ordered PbS₀.₂₅Se₀.₅Te₀.₂₅ in Cmmm, orthorhombic was studied in r²SCAN, where its volume equals 30.0 Å³/atom.
When Hf (P63/mmc) is measured, the volume is 22.38 Å³/atom (diffraction). Within MS-B86bl, Hf in Im-3m is found to have a volume of 21.6 Å³/atom.